PET-MAD-S 1.6 (machine-learned potential) run on GeSiC2 (P-4m2) finished: mean atomic volume = 11.1 A^3/atom
DFT (r2SCAN) run on MoWCSi (#156) finished: ab-plane electron-phonon resistivity at 300 K = 31.82 μΩ cm, phonon-induced electrical resistivity in the c direction at 300 K = 14.94 μΩ cm, λ = 0.339, conduction-electron mean free path at 300 K = 7.383 nm
DFT-PBE run on rock-salt SrO (Fm-3m) finished: polycrystalline Poisson's ratio ν (Hill average) = 0.232, polycrystalline P-wave velocity = 5.687 km/s, S-wave velocity of the polycrystalline material = 3.359 km/s, Debye temperature derived from elastic moduli = 426.5 K; vs measured: Poisson's ratio 0.21 (cubic, polycrystal, 293 K), longitudinal speed of sound 5.771 km/s (rock salt, single crystal, 298 K, Hill average from single-crystal constants, ultrasonic pulse), transverse speed of sound 3.43 km/s (rock salt, single crystal, 300 K, Hill average from single-crystal constants, ultrasonic pulse), Debye temperature 438.1 K (rock salt, 298 K, from elastic constants, Hill average of single-crystal elastic constants, ultrasonic pulse)
PET-MAD-S 1.6 (machine-learned potential) run on HgBeS2 (#115) finished: C44 = 40.54 GPa, polycrystalline Poisson's ratio ν (Hill average) = 0.310, polycrystalline P-wave velocity = 4.526 km/s, S-wave velocity of the polycrystalline material = 2.376 km/s, Debye temperature derived from elastic moduli = 293.9 K
optB88-vdW run on Mo3Ta2 (#166) finished: near-Fermi-level density of states (DOS, window half-width ≈ 0.2 eV) = 0.511 states/eV per atom
DFT (r2SCAN) run on GaCaO (#129), on the lattice of CaGaN finished: mean nearest-neighbor separation = 2.230 Å, first-shell ⟨d⟩ at the O site = 2.192 Å
AM05 run on AlInPAs (#156), +0.75% biaxial strain in the (0001) plane finished: E_strain = 1.201 meV/atom, average in-plane stress (σxx + σyy)/2 (tensile > 0) = 1.088 GPa
DFT-PBEsol run on SnAl2 (#225), on the lattice of Mg2Sn (remark: doubtful) finished: near-Fermi-level density of states (DOS, window half-width ≈ 0.2 eV) = 0.245 states/eV per atom
RPBE run on zinc blende aluminum phosphide (#216), -1% biaxial strain in the (001) plane finished: E_strain = 1.756 meV/atom, average in-plane stress (σxx + σyy)/2 (tensile > 0) = -1.294 GPa
rSCAN run on KSnP (P63/mmc), on the lattice of KZnP finished: near-Fermi-level density of states (DOS, window half-width ≈ 0.2 eV) = 0.562 states/eV per atom
DFT-PBEsol run on Rh2MgO4 (#227), on the lattice of MgAl2O4 finished: mean nearest-neighbor separation = 1.888 Å, average Rh-site bond length (6 nearest neighbors) = 1.970 Å
MACE-MPA-0 (machine-learned potential) run on rock salt strontium selenide, -0.8% uniaxial strain along [110] finished: E_strain = 0.412 meV/atom, uniaxial stress σ (positive in tension) = -0.527 GPa
DFT-PBE run on Ga2La (#191) finished: near-Fermi-level density of states (DOS, window half-width ≈ 0.2 eV) = 0.539 states/eV per atom, average vF = 4.700 10⁵ m/s
PET-OMAD-S (machine-learned potential) run on In3BP4 (P-43m) finished: formation enthalpy = -0.08 eV/atom
PBE+D3 run on B3 zinc oxide, +2.4% biaxial strain in the (001) plane, other dimensions held finished: calculated minimum direct band gap = 0.764 eV; vs measured: unstrained ZnO (zinc blende, F-43m): band gap 3.27 eV
revPBE run on CdMgSe2 (#166) finished: calculated band gap = 0.71 eV
DFT-PBEsol run on Al2ScGaN4 (#166) finished: average electron effective mass = 0.46 m0
PET-OMAD-S (machine-learned potential) run on fluorite-type strontium chloride, at 0.5 GPa finished: K0 = 38 GPa; vs measured: SrCl2 (fluorite, Fm-3m) at ambient pressure: bulk modulus 33.5 GPa (300 K, adiabatic, from single-crystal constants, pulse ultrasonic elastic constants)
DFT-PBE run on YGaN2 (P-4m2), -3% biaxial strain in the (001) plane, other dimensions held finished: hole effective mass (harmonic mean over directions) = 1.318 m0, E_strain = 24.84 meV/atom, average in-plane stress (σxx + σyy)/2 (tensile > 0) = -9.214 GPa
DFT-PBEsol run on zinc selenide finished: shear modulus (VRH average) = 29.11 GPa, polycrystalline Young's modulus (Hill) = 76.07 GPa, C11 = 90.04 GPa, C12 = 53.43 GPa, C44 = 39.72 GPa, polycrystalline Poisson's ratio ν (Hill average) = 0.307; vs measured: shear modulus 28.5 GPa (polycrystal), Young's modulus 70.3 GPa (polycrystal, CVD), C11 85 GPa (cubic, single crystal, 298 K), C12 46.2 GPa, C44 39.84 GPa (zinc blende), Poisson's ratio 0.28 (zinc blende)
DFT-PBE run on magnesium bismuthide (#164), on the lattice of Mg3Sb2 finished: shear modulus (VRH average) = 19.07 GPa, polycrystalline Young's modulus (Hill) = 50.83 GPa, C11 = 76.42 GPa, C12 = 45.24 GPa, C13 = 31.78 GPa, C33 = 86.44 GPa; vs measured: unstrained Mg3Bi2 (P-3m1): shear modulus 13.4 GPa (resonant ultrasound spectroscopy), Young's modulus 36 GPa (by resonant ultrasound spectroscopy)
DFT (r2SCAN) run on CuAl (#156) finished: near-Fermi-level density of states (DOS, window half-width ≈ 0.2 eV) = 0.270 states/eV per atom, average vF = 7.869 10⁵ m/s, orientationally averaged unscreened plasma frequency = 6.813 eV, ħω_p,ab = 6.826 eV, free-carrier plasma energy in the c direction = 6.788 eV, ρ0λ averaged over transport directions = 10.82 10⁻¹⁶ Ω m²
DFT (r2SCAN) run on Al2CuIr (#123) finished: length of lattice vector a = 2.965 Å, unit-cell edge length c = 5.990 Å, D_calc = 9.764 g/cm^3, mean nearest-neighbor separation = 2.569 Å
DFT-PBEsol run on NaNCO (#160), -1.5% biaxial strain in the (0001) plane finished: lowest optical phonon frequency at Γ (imaginary shown as negative) = 120.7 1/cm